First-principles data

Q: What does PBEsol give for BaCaHf2O6 [P4/mmm]?
A: The E_f is -3.42 eV atom⁻¹.

Q: What does r²SCAN give for Mo2SSe3 [P3m1]?
A: The theoretical Eg^dir is 1.277 eV.

Task: estimate the MACE-MPA-0 (machine-learned potential) result for Hf3N4Ti [R-3m].
Answer: V/N 11.2 Å³ per atom

Task: estimate the r²SCAN+rVV10 result for MgO6Sn3Zn2 [P4mm].
Answer: density 5.025 g/cm^3, ⟨dNN⟩ 2.089 Å, unit-cell parameter a 3.880 Å, c-axis lattice parameter 13.33 Å and ⟨d⟩ from the Mg site to its 4 NNs 1.953 Å

Task: estimate the PBEsol result for Ba2In2MnO6 [I4/mmm].
Answer: V/N 15.2 Å³ per atom

Task: estimate the LDA+U result for cubic O3PbV [Pm-3m] (remark: doubtful).
Answer: largest single-site spin moment (m_max) 1.143 μ_B

Task: estimate the PBEsol result for CoMnNi2 [Pmmm] (under biaxial strain of -0.8% in the (001) plane) (remark: not the ground state).
Answer: unit-cell parameter a 2.450 Å, unit cell dimension b 3.510 Å, c-axis lattice parameter 4.962 Å, density 8.999 g/cm^3, ⟨dNN⟩ 2.439 Å and shortest bond length from Ni to its first coordination sphere 2.428 Å

Q: What does PET-OMat-S (machine-learned potential) give for AlAsInP [R3m] (at the lattice parameters of InGaPAs) (remark: without LO-TO splitting)?
A: The top zone-centre optical mode is 356 cm^-1.

Q: What does LDA give for anatase titanium(IV) oxide [I41/amd]?
A: The ΔE (vs. P42/nmc phase) is -58.50 meV atom⁻¹.

Task: estimate the PBE+U result for CrNiO5P [C2/c].
Answer: largest single-site spin moment (m_max) 2.900 μ_B

Q: What does PBE give for AsLi6P [P-6m2] (under biaxial strain of +3% in the (10-10) plane)?
A: The electron band mass is 0.31 m₀.

Task: estimate the PBEsol result for BaO6PbZr2 [P4/mmm] (external pressure of 6 GPa).
Answer: V/N 14.0 Å³ per atom

Measurements on CrN (Fm-3m) find a Young's modulus of 400 GPa (298 K) and a Poisson's ratio of 0.22 (film). Measurements on CrN (orthorhombic, Pnma) find an ordered moment of 2.4 μB (for Cr).
Task: estimate the PBE result for chromium(III) nitride [I4/mmm].
Answer: Hill shear modulus 147.8 GPa, isotropic Young's modulus in the Voigt–Reuss–Hill (VRH) scheme 369.3 GPa, largest single-site spin moment (m_max) 2.339 μ_B, isotropic Poisson ratio (VRH) 0.250, longitudinal wave speed cL in a polycrystal 8.457 km s⁻¹ and isotropic aggregate VS 4.885 km s⁻¹

Q: What does revPBE give for molybdenum(IV) oxide [P42nm] (at the lattice parameters of MnO2)?
A: The theoretical Eg is 0.00 eV.

Q: What does GLLB-SC give for Cd4Mg2SeTe5 [Pmm2]?
A: The direction-averaged hole mass mh (harmonic mean) is 0.325 m₀.

Task: estimate the PBE result for LiNaTe2 [P63/mmc] (under biaxial strain of -0.75% in the (0001) plane) (remark: doubtful).
Answer: DOS within ~0.2 eV of EF 0.097 states/eV per atom